Relaxed structures from a DFT study of interstitial Ag in Sb2Se3 (Pnma)

They can include metastable forms and reference structures, such as a clean host or a free molecule. Learned potentials proposed many of the starting structures, and made any amorphous part.

A periodic cell (AgSb24Se36, charge +2, atomic moments summing to 0.7 μB), relaxed in r2SCAN+rVV10:
61
Lattice="0 0 -11.609 0 -11.9659 0 -12.0115 0 0" pbc="T T T"
Sb -4.325 -1.056 -11.225
Sb -4.273 -4.993 -11.066
Se -10.462 -5.037 -10.968
Se -10.475 -1.057 -11.011
Sb -4.253 -9.092 -10.883
Se -10.455 -9.045 -10.941
Se -6.708 -8.968 -10.098
Se -6.676 -5.078 -10.101
Se -6.673 -1.045 -10.113
Sb -11.693 -11.038 -9.666
Sb -11.689 -3.054 -9.706
Sb -11.612 -7.038 -9.513
Se -3.478 -3.052 -9.366
Se -3.478 -11.045 -9.273
Se -3.427 -7.04 -9.261
Se -9.509 -11.015 -8.101
Se -9.519 -3.01 -8.113
Se -9.438 -7.004 -8.044
Sb -5.679 -3.013 -7.755
Sb -5.651 -7.002 -7.713
Sb -5.713 -10.981 -7.645
Se -0.608 -9.009 -7.325
Se -0.624 -5.001 -7.316
Se -0.667 -1.029 -7.308
Se -4.477 -8.99 -6.354
Se -4.484 -4.975 -6.396
Se -4.455 -1.012 -6.44
Sb -10.236 -9.043 -6.263
Sb -10.248 -4.996 -6.263
Sb -10.227 -1.05 -6.335
Sb -1.661 -11.098 -5.436
Sb -1.676 -7.002 -5.392
Se -7.612 -2.952 -5.264
Sb -1.719 -3.014 -5.349
Se -7.557 -11.046 -5.188
Se -7.592 -7.042 -5.217
Se -11.318 -11.008 -4.343
Se -11.308 -6.998 -4.339
Se -11.334 -3.009 -4.34
Sb -6.499 -4.988 -3.889
Sb -6.429 -8.987 -3.786
Sb -6.39 -1.042 -3.802
Se -2.345 -9.007 -3.572
Se -2.468 -1.022 -3.571
Se -2.456 -5.033 -3.545
Se -8.627 -9.079 -2.252
Se -8.656 -4.99 -2.264
Se -8.557 -1.078 -2.241
Sb -0.214 -4.902 -2.103
Sb -0.111 -9.056 -2.035
Sb -0.3 -0.986 -1.961
Se -5.719 -6.833 -1.755
Ag -3.399 -7.628 -1.58
Se -5.378 -11.007 -1.495
Se -5.362 -3.058 -1.466
Se -1.489 -10.931 -0.663
Se -1.504 -2.989 -0.676
Se -1.18 -6.959 -0.613
Sb -7.759 -11.102 -0.435
Sb -7.93 -7.118 -0.417
Sb -7.773 -3.105 -0.426

A periodic cell (AgSb24Se36, charge +1), relaxed in r2SCAN+rVV10 with forces of up to 0.16 eV/Å left:
61
Lattice="0 0 -11.609 0 -11.9659 0 -12.0115 0 0" pbc="T T T"
Sb -4.248 -8.94 -11.069
Sb -4.239 -0.875 -11.102
Se -10.502 -9.002 -11.022
Se -10.509 -5.021 -10.955
Se -10.49 -1.035 -11.02
Sb -4.204 -4.894 -10.922
Se -6.652 -8.928 -10.072
Se -6.654 -4.941 -10.082
Se -6.646 -0.934 -10.097
Sb -11.665 -10.995 -9.683
Sb -11.722 -7.03 -9.632
Sb -11.711 -2.991 -9.629
Se -3.47 -10.91 -9.267
Se -3.461 -6.932 -9.255
Se -3.449 -2.908 -9.258
Se -9.508 -10.978 -8.108
Se -9.542 -6.999 -8.103
Se -9.54 -2.99 -8.088
Sb -5.715 -6.924 -7.771
Sb -5.703 -2.896 -7.767
Sb -5.69 -10.889 -7.722
Se -0.664 -4.981 -7.355
Se -0.658 -9.001 -7.333
Se -0.664 -0.962 -7.333
Se -4.518 -8.879 -6.393
Se -4.57 -4.901 -6.401
Se -4.505 -0.927 -6.395
Sb -10.279 -9.001 -6.289
Sb -10.303 -5.009 -6.296
Sb -10.286 -0.998 -6.278
Sb -1.724 -7.038 -5.462
Sb -1.726 -2.896 -5.451
Sb -1.77 -10.955 -5.346
Se -7.588 -10.957 -5.176
Se -7.663 -7.056 -5.249
Se -7.665 -2.883 -5.237
Se -11.366 -7.013 -4.392
Se -11.36 -2.962 -4.394
Se -11.383 -10.963 -4.337
Sb -6.592 -4.965 -4.073
Sb -6.413 -8.966 -3.784
Sb -6.391 -0.947 -3.797
Se -2.229 -4.967 -3.672
Se -2.523 -8.948 -3.576
Se -2.511 -0.994 -3.569
Ag -4.386 -4.991 -2.436
Se -8.599 -8.95 -2.238
Se -8.586 -4.94 -2.239
Se -8.562 -0.949 -2.224
Sb -0.353 -8.93 -2.007
Sb -0.332 -0.964 -2.001
Sb -0.179 -4.952 -1.861
Se -5.362 -10.922 -1.483
Se -5.412 -7.138 -1.46
Se -5.377 -2.775 -1.445
Se -1.543 -10.93 -0.661
Se -1.539 -6.903 -0.663
Se -1.525 -2.977 -0.663
Sb -7.805 -6.951 -0.455
Sb -7.752 -10.936 -0.416
Sb -7.769 -2.946 -0.426

A periodic cell (AgSb24Se36, charge +1), relaxed in r2SCAN+rVV10:
61
Lattice="0 0 -11.609 0 -11.9659 0 -12.0115 0 0" pbc="T T T"
Sb -4.03 -8.907 -11.217
Sb -4.169 -4.901 -11.186
Sb -4.2 -0.933 -11.187
Se -10.732 -9.101 -11.036
Se -10.454 -5.104 -10.977
Se -10.492 -1.082 -10.974
Se -6.57 -4.907 -10.136
Se -6.582 -0.923 -10.131
Se -6.28 -8.65 -9.938
Ag -8.546 -9.653 -9.834
Sb -11.648 -3.102 -9.658
Sb -11.842 -11.165 -9.601
Sb -11.735 -7.035 -9.599
Se -3.364 -10.932 -9.364
Se -3.305 -6.857 -9.354
Se -3.386 -2.915 -9.366
Se -9.508 -7.116 -8.096
Se -9.489 -3.088 -8.05
Se -9.647 -11.117 -8.011
Sb -5.557 -10.838 -7.83
Sb -5.489 -6.842 -7.777
Sb -5.56 -2.893 -7.828
Se -0.66 -9.04 -7.287
Se -0.61 -5.058 -7.292
Se -0.624 -1.092 -7.282
Se -4.403 -8.874 -6.413
Se -4.368 -4.792 -6.364
Se -4.439 -0.89 -6.428
Sb -10.23 -5.122 -6.279
Sb -10.296 -9.092 -6.22
Sb -10.287 -1.236 -6.157
Sb -1.739 -11.056 -5.392
Sb -1.725 -7.025 -5.395
Sb -1.748 -3.086 -5.315
Se -7.52 -10.947 -5.244
Se -7.494 -6.941 -5.213
Se -7.519 -2.976 -5.178
Se -11.373 -11.049 -4.311
Se -11.355 -7.053 -4.322
Se -11.319 -3.101 -4.311
Sb -6.35 -8.952 -3.882
Sb -6.303 -0.97 -3.935
Sb -6.299 -4.967 -3.849
Se -2.528 -9.026 -3.601
Se -2.485 -1.075 -3.552
Se -2.453 -5.038 -3.532
Se -8.528 -8.927 -2.295
Se -8.505 -0.976 -2.316
Se -8.471 -4.957 -2.233
Sb -0.358 -9.008 -2.11
Sb -0.283 -5.02 -1.951
Sb -0.317 -1.034 -1.983
Se -5.26 -10.86 -1.482
Se -5.25 -6.939 -1.517
Se -5.295 -2.926 -1.507
Sb -7.712 -11.01 -0.658
Se -1.54 -10.998 -0.689
Se -1.499 -6.998 -0.664
Se -1.498 -3.027 -0.628
Sb -7.643 -6.905 -0.5
Sb -7.648 -2.962 -0.4

A periodic cell (AgSb24Se36, atomic moments summing to 0.6 μB), relaxed in r2SCAN+rVV10:
61
Lattice="0 0 -11.609 0 -11.9659 0 -12.0115 0 0" pbc="T T T"
Sb -4.29 -0.921 -11.141
Se -10.549 -9.048 -10.981
Sb -4.273 -8.927 -11.026
Se -10.55 -5.047 -10.987
Sb -4.268 -4.87 -11.031
Se -10.516 -1.075 -10.998
Se -6.678 -0.937 -10.118
Se -6.66 -4.874 -9.971
Se -6.65 -8.964 -9.946
Sb -11.728 -11.056 -9.658
Sb -11.731 -3.045 -9.655
Sb -11.759 -7.04 -9.642
Se -3.487 -2.865 -9.251
Se -3.479 -10.968 -9.249
Se -3.453 -6.916 -9.233
Se -9.547 -11.03 -8.085
Se -9.582 -7.024 -8.101
Se -9.557 -3.028 -8.086
Sb -5.701 -10.943 -7.764
Sb -5.712 -6.918 -7.839
Sb -5.704 -2.873 -7.745
Se -0.676 -9.025 -7.336
Se -0.694 -5.006 -7.328
Se -0.675 -1.045 -7.296
Se -4.591 -8.907 -6.382
Se -4.576 -4.898 -6.376
Sb -10.303 -9.044 -6.282
Sb -10.32 -5.037 -6.28
Sb -10.244 -1.052 -6.251
Se -4.506 -0.931 -6.307
Sb -1.751 -11.072 -5.452
Sb -1.731 -7.027 -5.448
Sb -1.763 -2.967 -5.434
Se -7.723 -6.954 -5.267
Se -7.643 -11.034 -5.197
Se -7.649 -2.908 -5.171
Se -11.395 -11.002 -4.359
Se -11.381 -7.013 -4.356
Se -11.402 -3.034 -4.338
Sb -6.441 -8.881 -3.986
Sb -6.379 -5.063 -4.004
Sb -6.399 -0.984 -3.856
Se -2.474 -9.034 -3.587
Se -2.494 -4.99 -3.59
Se -2.51 -1.017 -3.582
Ag -4.262 -7.046 -3.403
Se -8.556 -8.874 -2.2
Se -8.523 -5.011 -2.205
Se -8.558 -0.951 -2.209
Sb -0.328 -8.963 -1.953
Sb -0.347 -4.986 -1.975
Sb -0.349 -0.997 -2.005
Se -5.351 -10.859 -1.454
Se -5.339 -2.983 -1.455
Se -5.41 -6.912 -1.064
Se -1.592 -6.974 -0.655
Se -1.57 -2.982 -0.664
Se -1.552 -10.964 -0.647
Sb -7.738 -2.983 -0.458
Sb -7.74 -10.946 -0.445
Sb -7.915 -6.948 -0.363

A periodic cell (AgSb24Se36, atomic moments summing to 0.6 μB), relaxed in r2SCAN+rVV10:
61
Lattice="0 0 -11.609 0 -11.9659 0 -12.0115 0 0" pbc="T T T"
Sb -4.332 -8.959 -11.184
Sb -4.281 -4.978 -11.164
Sb -4.275 -1.024 -11.18
Se -10.557 -5.034 -10.954
Se -10.534 -1.022 -10.963
Se -10.653 -8.999 -10.872
Se -6.694 -8.99 -10.046
Se -6.641 -4.97 -10.026
Se -6.609 -1.038 -9.992
Sb -11.802 -11.043 -9.569
Sb -11.856 -6.964 -9.568
Sb -11.718 -3.015 -9.626
Se -3.463 -11.004 -9.377
Se -3.463 -6.981 -9.362
Se -3.43 -3.005 -9.349
Se -9.58 -10.984 -8.071
Se -9.63 -6.981 -8.087
Se -9.542 -2.991 -8.077
Sb -5.668 -11.091 -7.943
Sb -5.682 -6.851 -7.854
Sb -5.608 -2.976 -7.836
Se -0.662 -8.971 -7.274
Se -0.722 -4.954 -7.28
Se -0.68 -1.002 -7.252
Se -4.384 -8.966 -6.628
Se -4.443 -4.963 -6.415
Se -4.461 -1 -6.422
Sb -10.285 -8.993 -6.251
Sb -10.316 -5.019 -6.254
Sb -10.291 -1.019 -6.255
Se -7.656 -6.663 -5.522
Sb -1.732 -10.941 -5.303
Sb -1.744 -6.913 -5.345
Sb -1.769 -2.956 -5.318
Se -7.484 -11.053 -5.19
Se -7.638 -2.976 -5.238
Se -11.349 -10.959 -4.288
Sb -5.247 -9.835 -4.288
Se -11.363 -6.969 -4.315
Se -11.391 -2.977 -4.284
Sb -6.416 -4.951 -4.023
Sb -6.413 -1.085 -3.898
Se -2.43 -8.915 -3.518
Ag -6.994 -7.987 -3.493
Se -2.514 -4.968 -3.525
Se -2.525 -0.963 -3.513
Se -8.564 -5.02 -2.237
Se -8.579 -1.014 -2.247
Se -8.779 -9.01 -2
Sb -0.326 -4.944 -1.971
Sb -0.339 -0.953 -1.967
Sb -0.259 -8.939 -1.802
Se -5.437 -11.007 -1.392
Se -5.452 -7.001 -1.382
Se -5.389 -3.02 -1.438
Se -1.578 -10.932 -0.61
Se -1.572 -6.923 -0.627
Se -1.544 -2.95 -0.637
Sb -7.817 -3.046 -0.519
Sb -7.842 -10.991 -0.406
Sb -7.857 -7.022 -0.316

A periodic cell (AgSb24Se36, charge -1), relaxed in r2SCAN+rVV10 with forces of up to 0.11 eV/Å left:
61
Lattice="0 0 -11.609 0 -11.9659 0 -12.0115 0 0" pbc="T T T"
Sb -4.258 -8.951 -11.192
Sb -4.242 -4.939 -11.235
Sb -4.256 -0.946 -11.238
Se -10.434 -8.936 -11.011
Se -10.441 -4.987 -10.953
Se -10.342 -0.995 -10.737
Se -6.634 -4.964 -10.19
Se -6.638 -0.981 -10.188
Se -6.692 -8.907 -10.122
Sb -11.723 -10.833 -9.577
Sb -11.648 -6.956 -9.609
Sb -11.693 -3.056 -9.455
Se -3.567 -10.935 -9.362
Se -3.442 -6.922 -9.373
Se -3.485 -2.952 -9.41
Se -9.5 -10.884 -8.084
Se -9.471 -6.941 -8.078
Se -9.475 -2.992 -8.027
Sb -5.806 -10.842 -7.905
Sb -5.636 -6.907 -7.878
Sb -5.703 -2.982 -7.911
Se -0.59 -4.979 -7.372
Se -0.656 -0.936 -7.398
Se -0.64 -8.887 -7.333
Se -4.6 -0.928 -6.564
Se -4.526 -8.928 -6.494
Se -4.48 -4.905 -6.479
Sb -10.285 -8.922 -6.244
Sb -10.254 -4.967 -6.231
Sb -10.318 -0.931 -6.249
Sb -1.831 -10.879 -5.443
Sb -1.821 -2.904 -5.343
Se -7.555 -10.983 -5.225
Se -7.534 -6.996 -5.219
Sb -1.75 -6.894 -5.246
Se -7.53 -3.003 -5.222
Se -11.421 -10.93 -4.452
Se -11.386 -2.913 -4.468
Se -11.346 -6.938 -4.327
Sb -6.174 -1.005 -4.106
Sb -6.351 -8.978 -3.876
Sb -6.316 -5.004 -3.889
Se -2.703 -0.936 -3.74
Se -2.486 -8.928 -3.545
Se -2.427 -4.861 -3.504
Se -8.546 -8.956 -2.312
Se -8.52 -4.958 -2.338
Se -8.422 -0.933 -2.326
Ag -0.827 -11.945 -2.249
Sb -0.324 -8.868 -1.767
Sb -0.196 -4.868 -1.776
Se -5.349 -6.956 -1.572
Se -5.312 -2.963 -1.565
Se -5.331 -10.908 -1.516
Sb -11.135 -1.852 -1.485
Se -1.544 -6.848 -0.607
Sb -7.743 -2.958 -0.576
Sb -7.737 -10.925 -0.501
Sb -7.737 -6.953 -0.521
Se -1.457 -2.987 -0.496
Se -1.633 -10.538 -0.282

A periodic cell (AgSb24Se36, charge +1), relaxed in r2SCAN+rVV10 with forces of up to 0.14 eV/Å left:
61
Lattice="0 0 -11.609 0 -11.9659 0 -12.0115 0 0" pbc="T T T"
Sb -4.212 -5.114 -11.261
Sb -4.254 -9.096 -11.173
Sb -4.165 -1.14 -11.209
Se -10.473 -8.917 -10.936
Se -10.419 -4.907 -10.946
Se -10.473 -0.874 -10.924
Se -6.64 -5.109 -10.232
Se -6.609 -8.992 -10.067
Se -6.477 -1.4 -10.058
Ag -8.07 -11.412 -9.791
Sb -11.799 -10.854 -9.638
Sb -11.635 -6.89 -9.6
Sb -11.631 -2.907 -9.588
Se -3.411 -11.087 -9.399
Se -3.41 -7.068 -9.429
Se -3.36 -3.139 -9.423
Se -9.476 -6.864 -8.019
Se -9.461 -2.863 -8.028
Se -9.694 -10.814 -7.939
Sb -5.539 -11.052 -7.769
Sb -5.562 -7.037 -7.824
Sb -5.506 -3.111 -7.786
Se -0.616 -4.858 -7.255
Se -0.63 -8.825 -7.232
Se -0.641 -0.9 -7.245
Se -4.381 -9.022 -6.466
Se -4.314 -5.105 -6.408
Se -4.366 -1.096 -6.44
Sb -10.227 -4.836 -6.248
Sb -10.282 -0.905 -6.177
Sb -10.286 -8.731 -6.119
Se -7.445 -11.103 -5.296
Sb -1.713 -10.797 -5.319
Se -7.459 -7.09 -5.265
Sb -1.72 -6.789 -5.311
Sb -1.714 -2.843 -5.323
Se -7.451 -3.156 -5.243
Se -11.346 -10.843 -4.271
Se -11.325 -6.833 -4.262
Se -11.338 -2.885 -4.274
Sb -6.26 -9.084 -3.971
Sb -6.268 -5.116 -3.874
Sb -6.278 -1.132 -3.93
Se -2.47 -8.833 -3.514
Se -2.453 -4.849 -3.488
Se -2.479 -0.872 -3.521
Se -8.537 -9.003 -2.479
Se -8.556 -1.135 -2.452
Se -8.487 -5.103 -2.316
Sb -0.291 -8.821 -1.956
Sb -0.3 -0.851 -1.993
Sb -0.276 -4.835 -1.928
Se -5.346 -11.091 -1.596
Se -5.313 -3.087 -1.574
Se -5.324 -7.119 -1.542
Sb -7.834 -11.044 -0.946
Se -1.499 -10.819 -0.631
Se -1.474 -6.821 -0.593
Se -1.456 -2.835 -0.593
Sb -7.694 -7.064 -0.475
Sb -7.696 -3.166 -0.518

A periodic cell (AgSb48Se72, charge +2, atomic moments summing to 0.7 μB), relaxed in r2SCAN+rVV10:
121
Lattice="0 11.9659 11.609 0 11.9659 -11.609 -12.0115 0 11.609" pbc="T T T"
Se -0.667 10.946 -7.277
Se -0.674 14.978 -7.263
Sb -1.768 8.968 -5.362
Sb -1.764 12.997 -5.334
Sb -6.266 10.852 -4.006
Se -2.517 6.942 -3.56
Se -2.541 10.943 -3.563
Se -2.548 14.978 -3.547
Sb -0.351 2.974 -1.998
Sb -0.346 6.948 -1.991
Sb -0.36 10.954 -1.996
Sb -0.365 14.961 -1.98
Sb -0.36 18.967 -1.947
Se -5.303 12.876 -1.676
Se -5.335 8.912 -1.549
Se -5.357 16.838 -1.515
Sb -7.789 12.899 -1.123
Se -1.526 4.969 -0.632
Se -1.528 8.941 -0.641
Se -1.548 12.955 -0.648
Se -1.55 16.963 -0.619
Se -1.527 20.972 -0.635
Sb -7.684 8.814 -0.453
Sb -4.249 6.879 0.359
Sb -4.272 18.829 0.378
Sb -4.194 10.864 0.474
Sb -4.283 14.858 0.489
Se -10.474 11.053 0.666
Se -6.652 6.909 1.415
Ag -8.243 12.716 1.509
Se -6.534 10.703 1.587
Se -6.644 14.955 1.601
Sb -11.796 13 2.001
Se -3.472 4.927 2.193
Se -3.421 8.87 2.221
Se -3.482 16.86 2.231
Se -3.48 20.827 2.207
Se -3.448 12.878 2.265
Se -9.456 8.993 3.562
Se -9.507 16.949 3.569
Se -9.652 12.989 3.656
Sb -5.613 4.953 3.798
Sb -5.598 8.901 3.8
Sb -5.65 16.861 3.821
Sb -5.629 20.827 3.801
Sb -5.599 12.881 3.884
Se -0.648 6.983 4.311
Se -0.64 10.954 4.28
Se -0.63 14.951 4.259
Se -0.627 18.948 4.254
Se -4.465 2.925 5.115
Se -4.471 22.846 5.118
Se -4.399 6.874 5.182
Se -4.426 10.869 5.19
Se -4.439 14.896 5.185
Se -4.433 18.871 5.173
Sb -10.268 6.958 5.324
Sb -10.258 18.996 5.315
Sb -10.324 10.922 5.433
Sb -10.339 15.086 5.472
Sb -1.72 8.973 6.214
Sb -1.721 12.959 6.193
Sb -1.726 16.942 6.24
Sb -1.771 5.039 6.267
Se -7.526 4.939 6.356
Se -7.527 8.882 6.417
Se -7.535 12.864 6.392
Se -7.539 16.847 6.415
Se -7.532 20.81 6.369
Se -11.342 4.974 7.257
Se -11.381 8.937 7.293
Se -11.397 12.961 7.334
Se -11.378 16.981 7.313
Sb -6.244 2.925 7.565
Sb -6.323 6.9 7.745
Sb -6.359 10.879 7.77
Sb -6.358 14.846 7.769
Sb -6.336 18.836 7.765
Se -2.524 10.977 8.019
Se -2.5 14.95 8.021
Se -2.517 6.998 8.065
Se -8.551 3.009 9.095
Se -8.556 22.784 9.115
Se -8.516 6.889 9.321
Se -8.538 10.892 9.326
Se -8.538 14.855 9.327
Se -8.522 18.863 9.333
Sb -0.368 10.969 9.548
Se -5.368 8.89 10.092
Se -5.367 12.877 10.098
Se -5.366 16.858 10.083
Se -1.54 12.964 10.954
Sb -7.725 4.947 11.145
Sb -7.768 8.889 11.114
Sb -7.763 16.834 11.118
Sb -7.748 12.866 11.154
Sb -4.264 10.856 12.025
Sb -4.263 14.855 12.014
Se -10.465 6.948 12.216
Se -10.482 10.952 12.197
Se -10.484 14.95 12.197
Se -10.469 18.969 12.225
Se -10.504 2.967 12.261
Se -6.674 6.863 13.04
Se -6.645 10.874 13.093
Se -6.647 14.878 13.085
Sb -11.661 8.963 13.548
Sb -11.671 12.963 13.549
Sb -11.673 4.986 13.584
Sb -11.66 16.962 13.565
Sb -11.627 20.958 13.639
Se -3.465 12.879 13.831
Se -9.481 8.97 15.12
Se -9.489 12.949 15.108
Se -9.473 16.946 15.114
Sb -5.675 12.884 15.32
Sb -10.268 10.99 16.932
Sb -10.256 14.964 16.903
Se -7.491 12.879 17.932
Se -11.363 8.985 18.903
Se -11.36 12.963 18.867

A periodic cell (AgSb48Se72, charge +1), relaxed in r2SCAN+rVV10:
121
Lattice="0 11.9659 11.609 0 11.9659 -11.609 -12.0115 0 11.609" pbc="T T T"
Se -0.675 10.943 -7.248
Se -0.674 14.987 -7.246
Sb -1.769 8.964 -5.35
Sb -1.758 12.966 -5.338
Sb -6.302 10.953 -3.91
Se -2.527 6.956 -3.532
Se -2.541 10.956 -3.539
Se -2.541 14.972 -3.538
Sb -0.338 3.004 -1.994
Sb -0.358 6.969 -1.961
Sb -0.359 10.964 -1.977
Sb -0.358 14.962 -1.979
Sb -0.36 18.958 -1.962
Se -5.373 8.969 -1.535
Se -5.372 12.962 -1.526
Se -5.37 16.953 -1.525
Sb -7.85 12.959 -0.786
Se -1.533 4.975 -0.615
Se -1.537 8.966 -0.613
Se -1.535 12.964 -0.628
Se -1.536 16.96 -0.613
Se -1.532 20.953 -0.614
Sb -7.761 8.895 -0.501
Sb -4.266 6.981 0.41
Sb -4.23 10.975 0.446
Sb -4.262 18.956 0.414
Sb -4.23 14.96 0.454
Se -10.497 11.003 0.65
Se -6.66 6.975 1.458
Se -6.598 10.73 1.489
Se -6.598 15.185 1.5
Sb -11.816 12.965 1.892
Se -3.479 4.998 2.227
Se -3.457 8.954 2.231
Ag -7.691 12.945 2.198
Se -3.456 16.973 2.235
Se -3.477 20.936 2.23
Se -3.468 12.96 2.252
Se -9.486 8.988 3.565
Se -9.741 12.967 3.649
Se -9.489 16.941 3.567
Sb -5.64 4.998 3.805
Sb -5.63 8.953 3.804
Sb -5.629 16.98 3.807
Sb -5.642 20.939 3.803
Sb -5.513 12.968 4.044
Se -0.637 6.986 4.314
Se -0.627 10.971 4.307
Se -0.627 14.958 4.305
Se -0.637 18.942 4.311
Se -4.469 2.991 5.157
Se -4.435 6.952 5.178
Se -4.381 10.899 5.216
Se -4.378 15.028 5.218
Se -4.437 18.98 5.177
Se -4.469 22.94 5.157
Sb -10.26 6.96 5.343
Sb -10.257 18.965 5.345
Sb -10.318 10.894 5.447
Sb -10.318 15.03 5.451
Sb -1.769 5.001 6.261
Sb -1.718 8.974 6.262
Sb -1.71 12.968 6.253
Sb -1.721 16.956 6.262
Se -7.508 0.999 6.38
Se -7.525 4.996 6.408
Se -7.526 8.985 6.415
Se -7.504 12.961 6.415
Se -7.523 16.932 6.411
Se -7.526 20.927 6.404
Se -11.347 4.985 7.306
Se -11.388 8.947 7.314
Se -11.39 12.965 7.333
Se -11.389 16.983 7.316
Sb -6.299 2.999 7.701
Sb -6.338 6.989 7.77
Sb -6.359 10.957 7.815
Sb -6.356 14.958 7.815
Sb -6.339 18.927 7.766
Se -2.528 7.007 8.078
Se -2.508 10.976 8.062
Se -2.508 14.956 8.064
Se -8.547 3.033 9.23
Se -8.553 22.892 9.226
Se -8.532 7.01 9.316
Se -8.543 10.978 9.344
Se -8.541 14.937 9.342
Se -8.537 18.906 9.307
Sb -0.341 10.959 9.614
Se -5.372 8.982 10.098
Se -5.381 12.963 10.112
Se -5.374 16.941 10.094
Se -1.544 12.966 10.953
Sb -7.756 5.049 11.118
Sb -7.756 8.985 11.156
Sb -7.764 12.955 11.17
Sb -7.758 16.928 11.151
Sb -4.267 10.969 12.036
Sb -4.27 14.968 12.036
Se -10.472 6.966 12.246
Se -10.477 10.966 12.234
Se -10.476 14.961 12.232
Se -10.472 18.968 12.244
Se -10.497 2.962 12.259
Se -6.655 6.983 13.075
Se -6.651 10.966 13.09
Se -6.654 14.961 13.088
Sb -11.663 4.982 13.611
Sb -11.654 8.973 13.596
Sb -11.657 12.964 13.595
Sb -11.651 16.959 13.592
Sb -11.664 20.951 13.613
Se -3.486 12.966 13.843
Se -9.468 8.975 15.148
Se -9.474 12.963 15.147
Se -9.466 16.952 15.147
Sb -5.663 12.968 15.397
Sb -10.253 10.969 16.956
Sb -10.254 14.956 16.956
Se -11.347 8.979 18.919
Se -11.345 12.964 18.912

A periodic cell (AgSb48Se72, charge +3), relaxed in r2SCAN+rVV10:
121
Lattice="0 11.9659 11.609 0 11.9659 -11.609 -12.0115 0 11.609" pbc="T T T"
Se -0.648 10.95 -7.334
Se -0.665 14.928 -7.298
Sb -1.731 12.923 -5.49
Sb -1.743 8.924 -5.361
Sb -6.419 10.907 -3.793
Se -2.47 6.92 -3.561
Se -2.505 10.906 -3.582
Se -2.546 14.873 -3.572
Se -8.571 10.956 -2.252
Sb -0.296 15.015 -2.255
Sb -0.294 10.857 -2.158
Sb -0.329 2.966 -2.03
Sb -0.329 6.966 -1.906
Sb -0.365 18.89 -1.926
Se -5.394 8.999 -1.569
Se -5.381 12.976 -1.535
Se -1.523 12.855 -0.736
Se -1.524 4.958 -0.616
Se -1.48 8.957 -0.63
Se -1.46 16.854 -0.628
Se -1.537 20.923 -0.616
Sb -7.752 12.967 -0.451
Sb -7.748 8.96 -0.437
Sb -4.239 6.996 0.44
Sb -4.294 10.989 0.39
Sb -4.266 14.967 0.418
Sb -4.208 19.009 0.482
Se -10.474 10.965 0.582
Se -6.642 6.997 1.443
Se -6.666 14.999 1.421
Se -6.669 10.981 1.461
Sb -0.076 12.879 1.522
Sb -11.661 12.958 1.91
Se -3.213 1.023 2.112
Se -3.454 5.027 2.228
Se -3.472 9.002 2.215
Se -3.519 12.995 2.201
Se -3.476 16.963 2.235
Se -3.479 20.927 2.236
Se -9.482 9.009 3.477
Se -9.486 12.966 3.504
Se -9.489 16.892 3.497
Sb -5.619 4.992 3.825
Sb -5.645 8.99 3.78
Sb -5.688 12.991 3.817
Sb -5.646 16.979 3.82
Sb -5.663 20.986 3.83
Se -0.602 18.93 4.228
Se -0.673 6.895 4.323
Se -0.653 14.903 4.328
Se -0.625 10.941 4.358
Se -4.473 11.004 5.128
Se -4.458 3.035 5.172
Se -4.46 7.022 5.167
Se -4.471 14.976 5.154
Se -4.47 18.956 5.175
Se -4.489 22.937 5.157
Sb -10.229 7.083 5.275
Sb -10.253 10.978 5.287
Sb -10.267 14.913 5.313
Sb -10.257 18.834 5.263
Sb -1.794 4.958 6.241
Sb -1.788 12.897 6.22
Sb -1.801 16.893 6.208
Sb -1.807 8.907 6.262
Se -7.519 5.071 6.44
Se -7.557 9.036 6.364
Se -7.544 12.987 6.375
Se -7.551 16.945 6.398
Se -7.553 20.902 6.419
Se -11.361 5.003 7.236
Se -11.349 8.941 7.271
Se -11.396 12.92 7.267
Se -11.427 16.877 7.371
Sb -6.345 7.077 7.733
Sb -6.354 11 7.724
Sb -6.356 14.972 7.743
Sb -6.352 18.916 7.768
Sb -6.316 3.186 7.918
Se -2.535 10.922 8.048
Se -2.527 14.967 8.028
Se -2.544 6.943 8.084
Se -8.554 2.974 9.302
Se -8.531 7.069 9.327
Se -8.519 11.01 9.324
Se -8.528 14.946 9.329
Se -8.53 18.915 9.351
Sb -0.331 10.919 9.588
Se -5.405 4.98 9.947
Se -5.339 9.023 10.098
Se -5.291 12.977 10.075
Se -5.355 16.946 10.092
Se -1.494 12.951 10.903
Sb -7.744 5.038 11.143
Sb -7.735 8.99 11.1
Sb -7.69 12.978 11.093
Sb -7.737 16.97 11.128
Sb -4.208 10.99 11.946
Sb -4.162 15.002 11.988
Se -10.454 2.986 12.188
Se -10.477 6.98 12.251
Se -10.499 18.913 12.25
Se -10.451 14.814 12.392
Se -10.396 11.003 12.455
Se -6.651 6.951 12.999
Se -6.53 11.023 13.12
Se -6.549 14.964 13.109
Sb -11.688 4.961 13.52
Sb -11.699 20.94 13.527
Sb -11.684 8.963 13.647
Sb -11.698 16.975 13.687
Ag -8.961 14.282 14.454
Se -9.511 8.881 15.224
Sb -5.403 12.986 15.167
Se -9.468 16.945 15.18
Se -8.275 12.33 15.895
Sb -10.365 10.714 17.207
Sb -10.421 15.085 17.198
Se -7.888 12.96 18.183
Se -11.426 12.937 18.934
Se -11.426 8.836 18.95
